formula & space group & system & theory & remark & theoretical E$_{gap}$ [eV] & lab value \\
\hline
Na$_2$NiZnO$_4$ & P2/m, #10 & +1.2% axial strain in the [100] direction & HISS & doubtful & 1.80 & - \\
Sr$_4$GeTe$_5$ & I4/mmm, #139 & same cell size and shape as Sr$_4$SnTe$_5$ & optB88-vdW & - & 1.06 & - \\
Li$_2$SnGeAs$_2$ & P1, #1 & - & HSE12 & - & 0.00 & - \\
GeSi$_5$ & Imm2, #44 & - & r2SCAN & - & 0.75 & - \\
FrCs$_3$Br$_4$ & Cmmm, #65 & biaxially strained by -2.25% in the (010) plane, cell otherwise fixed & HSE06 & - & 5.40 & - \\
CsHSe3 & P21 & - & HSE06 & - & 2.10 & - \\
NbRu$_2$Al & Fm$\bar{3}$m, #225 & +0.8% axial strain in the [001] direction & PBEsol & - & 0.00 & - \\
Ca$_2$ZrFeO$_6$ & Fm$\bar{3}$m, #225 & same cell size and shape as Ba$_2$ZrFeO$_6$ & vdW-DF & - & 0.00 & - \\
CoSi & Immm, #71 & - & HSE06 & - & 0.00 & - \\
In$_2$MnZnF$_6$ & Fm$\bar{3}$m, #225 & - & DSH & - & 4.56 & - \\
BaNi$_2$P$_2$ & I4/mmm, #139 & (001) biaxial strain, ε = +2.4% & HSE12 & - & 0.00 & unstrained BaNi2P2 (122 type, I4/mmm): band gap = 0 eV (a metal, no gap) \\
3R-MoSe$_2$ & R3m, #160 & +1% axial strain in the [1$\bar{1}$00] direction & DD-RSH-CAM & - & 1.43 & MoSe2 (3-layer polytype, R3m): optical gap = 1.4 eV (nanostructure, 2 layers, 4 K, photoluminescence) \\
SrCaSbI & R3m, #160 & - & HSE06 & - & 1.87 & - \\
CuBS$_2$ & I$\bar{4}$2d, #122 & +1.5% axial strain in the [001] direction & GLLB-SC & - & 3.23 & unstrained CuBS2 (I-42d): band gap = 3.61 eV (powder, UV-Vis diffuse reflectance) \\
Ta3Nb3As3Sb2P & C2 & at 4 GPa & HSE06 & - & 0.00 & - \\
Sn$_2$SiGeSe$_6$ & P2$_1$, #4 & - & evGW0@PBEsol & - & 1.70 & - \\